α-HIO3: theory against experiment

Longitudinal speed of sound. Calculations give 3.43 km/s with r²SCAN+rVV10. Experiment gives 2.44 km/s (α) and 2.4 km/s (α, single crystal).

Volume. Calculations give 12.21 Å³/atom with HSE06+D3, 11.95 Å³/atom with r²SCAN+rVV10, 12.63 Å³/atom with DFT (r2SCAN) and 12.2 Å³/atom with r²SCAN+D4. In the lab it is 12.29 Å³/atom (diffraction), 12.63 Å³/atom (diffraction) and 12.59 Å³/atom (diffraction).